compound & symmetry & case & method & remark & result & experiment \\
\hline
AgSn & P-6m2 & - & DFT (PBE) & - & formation energy 0.10 eV/atom & - \\
Ga8P7As & R3 & -1% biaxial strain in the (0001) plane & GFN1-xTB (tight binding) & - & volume 20.8 Å3/atom & - \\
Sr2ZnMoO6 & Fm-3m & -3% biaxial strain in the (110) plane, other dimensions held & DFT (PBE) & doubtful & direction-averaged hole mass mh (harmonic mean) 0.680 m0; elastic strain energy 25.70 meV per atom & - \\
4H-cadmium iodide & - & - & PBE+D3(BJ) & without LO-TO splitting & maximum zone-center phonon frequency (no LO-TO splitting) 148 1/cm & - \\
SrBaZr2O6 & P4/mmm, no. 123 & - & PBE0@PBE & - & computed band gap 5.81 eV & - \\
3R-copper indium oxide & - & - & DFT (r2SCAN) & - & lowest Γ-point phonon frequency excluding acoustic modes (imaginary reported as negative) 121.9 1/cm & - \\
rhombohedral indium(III) oxide & - & - & DFT-LDA & - & volume 12.3 Å3/atom & volume 12.61 Å³/atom (diffraction) \\
NbCd3 & Pm-3m, no. 221 & - & DFT (PBEsol) & - & N(E) within ~0.2 eV of EF 0.406 states/eV per atom; average vF 4.895 10⁵ m/s; modulus of rigidity (Hill average) 56.42 GPa; modulus of elasticity (Hill average) 145.4 GPa; c11 165.7 GPa; c12 89.46 GPa & - \\